Relaxed structures from a DFT study of I on Ge's site in GeSi (F-43m)

They can include metastable forms and reference structures, such as a clean host or a free molecule. Learned potentials proposed many of the starting structures, and made any amorphous part.

A periodic cell (Ge26ISi27, charge +1), relaxed in DD-RSH-CAM with forces of up to 0.17 eV/Å left:
54
Lattice="-8.3202 0 8.3202 0 8.3202 8.3202 -8.3202 8.3202 0" pbc="T T T"
Ge -2.792 2.79 0.035
Ge -2.831 0.041 2.83
Ge -5.553 2.796 2.767
Ge -0.029 2.801 2.797
Ge -8.321 5.524 2.802
Ge -2.775 5.535 2.771
Ge -5.52 8.27 2.8
Si -4.156 4.161 4.163
Si -6.951 6.932 4.175
Si -9.707 9.714 4.177
Ge -5.489 0.042 5.489
Ge -8.287 2.789 5.527
Ge -11.092 5.548 5.548
Ge -5.55 5.535 5.544
Ge -2.792 8.257 5.528
Ge -5.555 11.086 5.549
Ge -8.322 8.324 5.556
Ge -11.083 11.106 5.556
Si -6.944 4.185 6.941
Si -9.712 6.943 6.928
Si -4.188 6.931 6.947
Si -12.462 9.716 6.932
Si -6.938 9.715 6.938
Si -9.697 12.495 6.944
Ge -5.523 2.801 8.287
Ge -13.835 5.521 8.322
Ge -2.822 5.514 8.309
Ge -8.319 5.571 8.321
Ge -11.085 8.325 8.318
Ge -5.554 8.331 8.326
Ge -8.316 11.099 8.324
I -8.305 16.561 8.34
Si -9.697 4.186 9.697
Si -12.464 6.933 9.69
Si -6.928 6.948 9.712
Si -9.702 9.716 9.703
Si -4.178 9.721 9.716
Si -12.486 12.485 9.722
Si -6.94 12.505 9.7
Si -15.063 9.919 9.894
Si -10.02 15.055 9.977
Ge -5.549 5.555 11.093
Ge -8.314 8.33 11.086
Ge -11.093 11.086 11.086
Si -9.692 6.931 12.453
Si -12.474 9.717 12.487
Si -6.925 9.72 12.462
Si -15.239 12.486 12.478
Si -9.726 12.48 12.481
Si -12.478 15.248 12.482
Ge -8.329 5.519 13.824
Si -14.978 15.058 14.947
Si -9.839 9.836 15.123
Si -12.478 12.48 15.236

A periodic cell (Ge26ISi27, charge -1, net moment 2 μB), relaxed in DD-RSH-CAM:
54
Lattice="-8.3202 0 8.3202 0 8.3202 8.3202 -8.3202 8.3202 0" pbc="T T T"
Ge -2.767 2.748 0.052
Ge -5.528 2.795 2.765
Ge -11.117 8.334 2.832
Si -6.926 6.935 4.133
Si -4.131 4.176 4.158
Si -9.679 9.725 4.162
Ge -8.241 2.747 5.529
Ge -5.529 5.555 5.538
Ge -13.779 8.337 5.494
Ge -8.304 8.31 5.537
Ge -2.77 8.276 5.525
Ge -5.514 11.057 5.543
Ge -11.053 11.116 5.556
Si -6.914 4.167 6.913
Si -9.699 6.932 6.913
Si -4.149 6.937 6.936
Si -12.447 9.726 6.93
Si -6.926 9.712 6.924
Si -9.665 12.525 6.946
I -0.294 8.102 8.017
Ge -5.535 2.775 8.306
Ge -8.309 5.539 8.303
Ge -11.076 8.31 8.308
Ge -5.541 8.315 8.321
Ge -8.299 11.096 8.314
Ge -11.123 13.828 8.325
Si -9.698 4.166 9.698
Si -12.478 6.936 9.686
Si -6.911 6.914 9.702
Si -9.688 9.712 9.687
Si -4.162 9.701 9.727
Si -15.177 9.789 9.746
Si -12.472 12.443 9.713
Si -6.925 12.517 9.687
Si -9.882 15.134 9.877
Ge -8.302 2.773 11.073
Ge -11.072 5.558 11.082
Ge -13.869 8.307 11.065
Ge -8.292 8.316 11.072
Ge -11.072 11.056 11.099
Ge -13.842 13.84 11.092
Ge -8.307 13.845 11.094
Si -9.676 6.94 12.465
Si -12.471 9.667 12.464
Si -6.885 9.702 12.451
Si -15.222 12.444 12.464
Si -9.671 12.435 12.489
Si -12.439 15.218 12.495
Ge -16.607 13.835 13.812
Ge -11.058 13.807 13.875
Si -10.44 10.48 14.496
Si -15.057 15.146 15.055
Si -12.446 12.44 15.263
Ge -13.842 13.85 16.624

A periodic cell (Ge26ISi27, charge -1), relaxed in DD-RSH-CAM with forces of up to 0.11 eV/Å left:
54
Lattice="-8.3202 0 8.3202 0 8.3202 8.3202 -8.3202 8.3202 0" pbc="T T T"
Ge -2.756 2.75 0.065
Ge -5.536 2.804 2.758
Ge -8.311 5.536 2.781
Ge -11.115 8.352 2.859
Si -6.921 6.945 4.133
Si -4.136 4.183 4.153
Si -9.667 9.737 4.185
Ge -8.229 2.75 5.54
Ge -5.531 5.557 5.54
Ge -8.298 8.307 5.545
Ge -2.785 8.282 5.511
Ge -13.75 8.352 5.496
Ge -11.051 11.141 5.559
Si -6.894 4.158 6.927
Si -9.693 6.923 6.918
Si -4.152 6.94 6.936
Si -12.424 9.736 6.943
Si -6.92 9.716 6.927
Si -9.664 12.545 6.948
I -0.41 7.982 7.892
Ge -13.835 5.54 8.299
Ge -8.304 5.527 8.308
Ge -11.065 8.307 8.314
Ge -5.537 8.321 8.325
Ge -13.86 11.063 8.331
Ge -8.301 11.104 8.311
Ge -11.14 13.841 8.345
Si -15.289 9.691 9.642
Si -9.686 4.158 9.717
Si -12.478 6.947 9.69
Si -6.913 6.918 9.7
Si -9.684 9.716 9.693
Si -4.158 9.705 9.736
Si -12.473 12.438 9.727
Si -6.93 12.531 9.681
Si -9.897 15.146 9.894
Ge -13.892 8.331 11.042
Ge -11.072 5.56 11.081
Ge -8.286 8.321 11.078
Ge -16.598 11.066 11.07
Ge -11.064 11.063 11.112
Ge -13.837 13.857 11.096
Si -9.676 6.943 12.463
Si -12.48 9.669 12.454
Si -6.877 9.705 12.458
Si -15.207 12.442 12.463
Si -9.657 12.435 12.5
Si -12.432 15.228 12.499
Ge -8.268 5.527 13.795
Ge -13.822 11.066 13.87
Ge -11.057 13.805 13.875
Si -10.423 10.469 14.513
Si -15.042 15.154 15.039
Si -12.434 12.439 15.277

A periodic cell (Ge26ISi27, net moment 3 μB), relaxed in DD-RSH-CAM:
54
Lattice="-8.3202 0 8.3202 0 8.3202 8.3202 -8.3202 8.3202 0" pbc="T T T"
Ge -2.788 2.798 0.054
Ge -2.805 0.037 2.824
Ge -5.543 2.803 2.75
Si -6.941 6.943 4.139
Si -4.14 4.172 4.151
Si -9.685 9.728 4.166
Ge -5.467 0.036 5.486
Ge -8.236 2.792 5.51
Ge -5.534 5.558 5.525
Ge -8.312 8.318 5.539
Ge -2.809 8.259 5.485
Ge -11.055 11.126 5.553
Si -6.911 4.189 6.926
Si -9.702 6.934 6.909
Si -4.162 6.934 6.94
Si -12.442 9.729 6.922
Si -6.927 9.719 6.915
Si -9.664 12.525 6.946
I -0.183 8.039 8.127
Ge -5.531 2.78 8.289
Ge -8.308 5.56 8.303
Ge -11.073 8.318 8.299
Ge -5.552 8.321 8.307
Ge -8.309 11.089 8.306
Ge -11.127 13.826 8.315
Si -9.686 4.188 9.7
Si -12.472 6.945 9.672
Si -6.91 6.928 9.701
Si -9.698 9.717 9.687
Si -4.176 9.705 9.707
Si -12.486 12.449 9.701
Si -6.943 12.512 9.67
Si -15.152 9.834 9.772
Si -9.916 15.115 9.898
Ge -8.32 2.779 11.076
Ge -11.087 5.559 11.077
Ge -13.879 8.297 11.055
Ge -8.303 8.321 11.061
Ge -11.089 11.064 11.089
Ge -13.851 13.845 11.085
Ge -8.313 13.842 11.102
Si -9.673 6.938 12.45
Si -12.493 9.671 12.44
Si -6.903 9.704 12.438
Si -15.234 12.449 12.45
Si -9.691 12.452 12.473
Si -12.452 15.236 12.477
Ge -8.298 5.512 13.806
Ge -13.844 11.064 13.845
Ge -11.071 13.828 13.863
Si -10.148 10.17 14.786
Si -15.041 15.126 15.023
Si -12.466 12.458 15.243
Ge -13.836 13.848 16.621

A periodic cell (Ge26ISi27, net moment 1 μB), relaxed in DD-RSH-CAM:
54
Lattice="-8.3202 0 8.3202 0 8.3202 8.3202 -8.3202 8.3202 0" pbc="T T T"
Ge -2.794 2.806 0.063
Ge -5.526 2.775 2.767
Ge -8.276 5.528 2.779
Ge -11.097 8.336 2.831
Si -4.141 4.176 4.15
Si -6.918 6.948 4.144
Si -9.675 9.728 4.17
Ge -8.232 2.805 5.499
Ge -2.746 2.8 5.544
Ge -5.531 5.555 5.536
Ge -13.782 8.336 5.515
Ge -8.303 8.314 5.542
Ge -2.833 8.288 5.46
Si -6.902 4.183 6.931
Si -9.696 6.933 6.916
Si -4.153 6.944 6.932
Si -12.44 9.728 6.935
Si -6.922 9.711 6.927
Si -9.678 12.517 6.935
I -0.385 8.103 7.922
Ge -13.831 5.529 8.333
Ge -2.812 5.512 8.315
Ge -8.305 5.553 8.307
Ge -11.07 8.314 8.309
Ge -5.537 8.323 8.32
Ge -13.857 11.086 8.305
Ge -8.306 11.098 8.306
Si -9.68 4.184 9.711
Si -12.467 6.948 9.694
Si -6.912 6.932 9.701
Si -9.685 9.711 9.69
Si -4.151 9.698 9.726
Si -15.234 9.765 9.695
Si -12.481 12.454 9.709
Si -6.918 12.488 9.691
Si -9.894 15.091 9.901
Ge -13.893 8.314 11.04
Ge -11.076 5.557 11.082
Ge -8.292 8.324 11.076
Ge -16.625 11.088 11.076
Ge -11.072 11.073 11.084
Ge -13.851 13.853 11.083
Si -12.509 9.707 12.426
Si -9.68 6.945 12.462
Si -6.885 9.698 12.462
Si -15.225 12.459 12.456
Si -9.677 12.463 12.463
Si -12.452 15.225 12.482
Ge -8.296 5.518 13.806
Ge -13.85 11.076 13.861
Ge -11.063 13.823 13.868
Si -10.166 10.204 14.771
Si -15.032 15.097 15.048
Si -12.467 12.464 15.255

A periodic cell (Ge26ISi27, atomic moments summing to 0.4 μB), relaxed in r2SCAN:
54
Lattice="-8.3202 0 8.3202 0 8.3202 8.3202 -8.3202 8.3202 0" pbc="T T T"
Ge -2.796 2.778 0.038
Ge -5.517 5.518 0.02
I -8.254 8.372 0.155
Ge -2.842 0.013 2.837
Ge -0.066 2.756 2.816
Ge -8.323 5.515 2.828
Ge -2.787 5.538 2.787
Ge -5.572 8.257 2.774
Si -4.175 4.161 4.174
Si -6.954 6.934 4.188
Si -9.741 9.697 4.195
Ge -5.503 0.011 5.498
Ge -2.818 8.275 5.531
Ge -8.308 2.773 5.557
Ge -5.564 5.539 5.561
Ge -8.343 8.313 5.574
Ge -11.095 11.108 5.565
Ge -5.58 11.063 5.555
Ge -8.326 13.847 5.556
Si -9.72 6.914 6.948
Si -12.464 9.697 6.918
Si -6.935 4.161 6.961
Si -4.176 6.922 6.963
Si -6.951 9.706 6.959
Si -9.705 12.511 6.961
Ge -5.527 2.753 8.271
Ge -8.326 5.539 8.344
Ge -11.092 8.314 8.325
Ge -5.569 8.304 8.336
Ge -8.336 11.09 8.334
Ge -11.116 13.843 8.339
Si -9.709 4.16 9.733
Si -12.476 6.932 9.713
Si -6.937 6.926 9.733
Si -9.708 9.706 9.719
Si -4.192 9.699 9.719
Si -12.516 12.444 9.714
Si -6.952 12.488 9.71
Si -9.92 15.12 9.919
Si -14.527 10.47 10.453
Ge -8.336 8.303 11.103
Ge -11.114 11.063 11.09
Ge -5.565 11.097 11.103
Ge -13.894 13.822 11.098
Si -9.706 6.92 12.498
Si -12.522 9.696 12.468
Si -6.947 9.697 12.477
Si -15.277 12.447 12.476
Si -9.742 12.45 12.489
Si -12.511 15.219 12.471
Ge -11.113 13.851 13.875
Si -15.054 15.119 15.061
Si -9.841 9.787 15.155
Si -12.5 12.451 15.246

A periodic cell (Ge26ISi27, atomic moments summing to 0.4 μB), relaxed in r2SCAN with forces of up to 0.10 eV/Å left:
54
Lattice="-8.3202 0 8.3202 0 8.3202 8.3202 -8.3202 8.3202 0" pbc="T T T"
Ge -2.789 2.783 0.065
Ge -5.539 2.799 2.778
Ge -0.017 2.818 2.801
Ge -8.293 5.554 2.793
Ge -11.125 8.345 2.832
Ge -5.498 8.308 2.825
Si -4.152 4.183 4.172
Si -6.928 6.956 4.173
Si -9.693 9.719 4.185
Ge -5.492 0.025 5.508
Ge -8.252 2.787 5.529
Ge -11.069 5.53 5.575
Ge -5.535 5.563 5.563
Ge -8.306 8.333 5.568
Ge -2.749 8.275 5.573
Ge -11.082 11.115 5.558
Ge -5.528 11.093 5.58
Si -6.932 4.189 6.938
Si -9.71 6.963 6.936
Si -12.461 9.722 6.941
Si -9.69 12.508 6.949
Si -4.163 6.955 6.953
Si -6.928 9.732 6.951
Ge -5.531 2.8 8.316
Ge -2.804 5.537 8.325
Ge -13.851 5.551 8.334
Ge -8.322 5.571 8.319
Ge -11.089 8.332 8.335
Ge -5.548 8.335 8.343
Ge -8.308 11.113 8.334
Si -9.709 4.192 9.703
Si -12.477 6.949 9.71
Si -6.925 6.941 9.72
Si -9.695 9.731 9.706
Si -4.163 9.721 9.738
Si -12.462 12.476 9.744
Si -6.927 12.527 9.707
Si -15.108 9.845 9.875
Si -9.881 15.139 9.904
Ge -11.089 5.56 11.103
Ge -8.305 8.339 11.091
Ge -11.06 11.09 11.118
Ge -13.848 13.883 11.11
Si -9.695 6.955 12.47
Si -12.431 9.727 12.532
Si -6.902 9.722 12.471
Si -15.216 12.484 12.496
Si -9.68 12.481 12.508
Si -12.447 15.248 12.513
Ge -8.326 5.537 13.827
Si -10.438 10.495 14.521
Si -15.045 15.118 15.047
Si -12.451 12.477 15.278
I -8.422 8.398 16.597
